DFT results

In experiments on Cu2HgI4 (I-42m), the band gap is 1.96 eV (film, optical measurement). β-Cu₂HgI₄ was studied in HSEsol, where its calculated band gap equals 1.88 eV.
Be3P2 [I41/acd] was studied in diffusion Monte Carlo on cohesion (with LDA's fixed nodes), where its cohesive energy by diffusion Monte Carlo equals 3.55 eV per atom.
Cs2MgH4 [Pnma] was studied in DFT-HSE06, where its calculated band gap equals 4.86 eV.
Nd₂O₂Te [I4/mmm, tetragonal] was studied in DFT-PBE, where its formation energy equals -2.85 eV per atom.
As measured, Li3P (P63/mmc) has a density of 1.43 g/cm³ (Na3As type, 298 K). Within DFT-PBE, hexagonal Li₃P is found to have a density of 1.47 g/cm³, an energy above competing phases of -109 meV/atom and a cohesive energy of 2.80 eV/atom.
W₂TeSeS₂ [Pm, monoclinic] was studied in r2SCAN+D4, where its net magnetic moment equals 0.00 μB per atom.
Mn₂FeIr₄Ga [I4/mmm, tetragonal] was studied in DFT-r2SCAN, where its net magnetic moment equals 0.00 μB per atom.
Ca₂AsN₃ [C2/m, monoclinic] was studied in r2SCAN+rVV10, where its formation energy equals -0.48 eV per atom.
Within DFT-HSE06, Tl₅O₂I [P2₁/m, monoclinic] is found to have a calculated band gap of 1.11 eV.
Measurements on Bi2O3 (β, tetragonal, P-421c) find a band gap of 2.58 eV. Bi₂O₃ [P2₁3, cubic] was studied in DFT-HSE06, where its calculated least direct gap equals 3.90 eV.
K₃Bi₅O₁₂ [Pm, monoclinic] was studied in the learned potential PET-MAD, at its own relaxed structure and not DFT's, where its volume, as a learned potential alone relaxes it equals 15.33 Å³ per atom, its formation energy, as a learned potential alone relaxes it equals -1.258 eV per atom and its energy above rivals, as a learned potential alone relaxes it equals 33 meV per atom.
Cu3B4S8 [P-4] was studied in DFT-PBE, where its bulk modulus equals 97 GPa.
Within LDA against the same mixture, palmierite-type Ba₃Nb₂O₈ (compare: mixture) is found to have an energy in LDA above the mixture of its competing phases of 74 meV per atom.
Within r2SCAN0, Rb₂LiCoF₆ [R-3m, rhombohedral] is found to have a band gap by r2SCAN0 of 5.21 eV.
LiCoSbO₄ [Imma, orthorhombic] was studied in r2SCAN+U, where its largest atomic moment equals 2.51 μB, its magnetisation equals 0.00 T and its lead of parallel spins over the best other order equals -10 meV per magnetic atom.
V₃SBr₇ [P3m1, trigonal] was studied in r2SCAN+U+rVV10, where its net magnetic moment equals 0.55 μB per atom.
LaLuGe₂Cl₁₄ [P3, trigonal] was studied in HSEsol, where its net magnetic moment equals 0.00 μB per atom.
Within rev-vdW-DF2, HgIBr [Pnma, orthorhombic] is found to have a formation energy of -0.33 eV per atom.
Within DFT-PBE, MnCoAs [P4/nmm, tetragonal] is found to have a formation energy of -0.22 eV per atom.
Within DFT-HSE06, LaTiTaO₆ [P-31c, trigonal] is found to have a volume of 13.5 Å³ per atom.
Cs₂PbSnI₆ [P312, trigonal] was studied in DFT-HSE06, where its volume equals 53.6 Å³ per atom.
Within PBEsol+DMFT at 600 K, Sr₂MnGaO₅ [P4/nmm, tetragonal] (double counting: following, kelvin: 600) is found to have a magnetic ions' share of the states at the poorer edge of the gap by DMFT, taken as 0 if there is no gap or a wide band sets it of 58 % and a mean lasting moment of the Mn atoms by DMFT of 3.9 μB.
Within DFT-r2SCAN, BaPd₃Pb₂ [Pmmn, orthorhombic] is found to have a density of 10.04 g/cm³, an energy above competing phases of 23 meV/atom, a cohesive energy of 3.81 eV/atom and a states at Fermi level of 0.35 per eV per atom.
ScTi₂ZnAl₆ [Cmmm, orthorhombic] was studied in DFT-r2SCAN, where its calculated band gap equals 0.00 eV.